Simulation summary

CdHgSTe (space group R3m), at 1 GPa
functional: PBEsol
cell volume per atom: 29.0 Å³ per atom

3R-MoSSe (space group R3m)
functional: GW (G0W0 from PBE)
computed band gap: 1.00 eV
lab value: MoSSe (P3m1): band gap = 1.96 eV (film, 1 layer, 13 K, scanning tunnelling spectroscopy)

Ga7Te10 (space group R32), +2.4% uniaxial strain along [1-100]
functional: MACE-MPA-0 (machine-learned potential)
cell volume per atom: 34.0 Å³ per atom
lab value: unstrained Ga7Te10 (R32): volume = 31.10 Å³/atom (diffraction)

Co2Ni2GeSi3 (space group Pm), -3% biaxial strain in the (100) plane
functional: MACE-MPA-0 (machine-learned potential)
cell volume per atom: 11.9 Å³ per atom

Na (space group Im-3m)
functional: PBE
bulk modulus B0: 8 GPa
lab value: bulk modulus = 6.7 GPa (from measured elastic constants)

Y₂TaNbO₈ (space group C2), (001) plane strained biaxially by +2%
functional: PBE
orientationally averaged effective hole mass (harmonic average): 1.863 mₑ

CuO (space group P4₂/mmc), 6 GPa
functional: PET-MAD-S 1.6 (machine-learned potential)
cell volume per atom: 10.3 Å³ per atom
lab value: CuO (C2/c) at ambient pressure: volume = 9.85 Å³/atom (diffraction)

MgAgZnSb (space group F-43m)
functional: SevenNet-l3i5 (machine-learned potential)
cell volume per atom: 21.4 Å³ per atom

ordered CdS₀.₅Se₀.₅ (space group P3m1)
functional: MACE-MPA-0+D3(BJ) (machine-learned potential)
remark: without LO-TO splitting
highest Γ-point phonon frequency: 255 1/cm

MnPdCoNi5 (space group Pmm2)
functional: PBEsol
DOS within ~0.2 eV of EF: 1.371 states/eV per atom
spin polarization ratio near the Fermi energy: -35.35 %
largest atomic spin magnetic moment: 3.022 μ_B

SnCdS₂ (space group P-6m2)
functional: vdW-DF2
cell volume per atom: 33.8 Å³ per atom

half-Heusler TiNiSi, (110) plane strained biaxially by -3.6%
functional: PBE
lowest zone-centre optic mode frequency (negative when imaginary): 297.8 1/cm

Pb₂BiVO₆ (space group P4/mmm)
functional: r2SCAN
remark: not the ground state; doubtful: it includes the strain energy of another functional's geometry
ΔEf: -1.50 eV per atom

BaLi₂S₂ (space group P-3m1)
functional: r2SCAN+D3(BJ)
cell volume per atom: 22.5 Å³ per atom

NbSSe, two-dimensional crystal
functional: PBEsol
DOS within ~0.2 eV of EF: 0.882 states/eV per atom

Pb₂BiTaO₆ (space group R-3), uniaxial strain ∥ [11-20]: +1%
functional: PBE
cell volume per atom: 15.6 Å³ per atom

rutile-type TeO₂
functional: PBEsol
remark: doubtful
DOS within ~0.2 eV of EF: 0.051 states/eV per atom

Mo₂Ti₃N₅ (space group Immm)
functional: PBE
ΔEf: -1.16 eV per atom

ordered GeS₀.₅Se₀.₅, two-dimensional crystal
functional: r2SCAN
remark: doubtful: it relaxed to a cell whose proportions differ from the given one's by over 8%
lowest zone-centre optic mode frequency (negative when imaginary): 42.39 1/cm

MgCd₂S₃ (space group Imm2), in the unit cell of MgCd₂Se₃
functional: PBEsol+D3(BJ)
orientationally averaged effective hole mass (harmonic average): 0.413 mₑ

PbGaAlTe₄ (space group I222)
functional: LDA
remark: doubtful
computed band gap: 0.97 eV

CdZn₄S₄Se (space group R3m), shear strain of +2.25% between the [1-100] and [0001] directions
functional: PBE
remark: doubtful: the differences between the cells may be largely numerical noise or rounding
me*: 0.13 mₑ

Hf₃Zr₂S₅Te₅ (space group P3m1), (0001) plane strained biaxially by +1%
functional: r2SCAN+D3(BJ)
elastic strain energy: 1.578 meV/atom
mean in-plane stress σ∥ (positive = tensile): 1.039 GPa

Cd₂As₂O₅ (space group P-3m1)
functional: PBE+D3(BJ)
density: 6.376 g/cm³
⟨dNN⟩: 2.225 Å
unit cell dimension a: 3.273 Å
unit-cell edge length c: 12.77 Å
mean distance d_avg of the 6 nearest atoms from the As site: 2.237 Å

InOCl, two-dimensional crystal
functional: HSE06
ionization energy: 8.73 eV

Al₃As₂Sb (space group P3m1)
functional: PBE+D3
remark: doubtful
me*: 0.34 mₑ

In₆AlGaS₈ (space group Amm2), (010) plane strained biaxially by +2.4%
functional: r2SCAN
cell volume per atom: 26.4 Å³ per atom

GeSi₅ (space group I-4m2), (110) plane strained biaxially by -0.5%
functional: GW (G0W0 from PBE)
computed band gap: 0.97 eV

CsLaBi2O7 (space group P4/mmm)
functional: PBE
ΔEf: -1.55 eV per atom

Pb₃Hg₂Te₅ (space group C2/m), +2.4% biaxial strain parallel to (100), zero out-of-plane strain
functional: MACE-MPA-0 (machine-learned potential)
elastic strain energy: 9.412 meV/atom
mean in-plane stress σ∥ (positive = tensile): 1.775 GPa

In₉Ga₃Se₆TeS₅ (space group P31m), (0001) plane strained biaxially by -3%
functional: PBEsol+D3(BJ)
orientationally averaged effective hole mass (harmonic average): 0.295 mₑ

Lu12Fe3In2 (space group I4/mmm)
functional: PBE
largest atomic spin magnetic moment: 0.000 μ_B